Computed values

Measurements on unstrained Cu3N (Pm-3m) find a volume of 13.87 Å³/atom (diffraction). With HISS, we obtain for anti-ReO3 Cu₃N (+1.6% biaxial strain in the (110) plane) a volume of 14.0 Å³/atom.